First-principles data

| Compound | Symmetry | Functional | Volume [Å³/atom] | experimental value |
|---|---|---|---|---|
| tetragonal Ni5TiGe | I4/mmm | r2SCAN | 11.4 | - |
| monoclinic CuO | Cc | r2SCAN+U | 10.0 | volume 10.16 Å³/atom (diffraction) |
| orthorhombic Cu3Te4Cl4 | Cmce | r2SCAN+rVV10 | 26.0 | - |
| monoclinic SnP2S7 | C2/c | r2SCAN+rVV10 | 24.3 | - |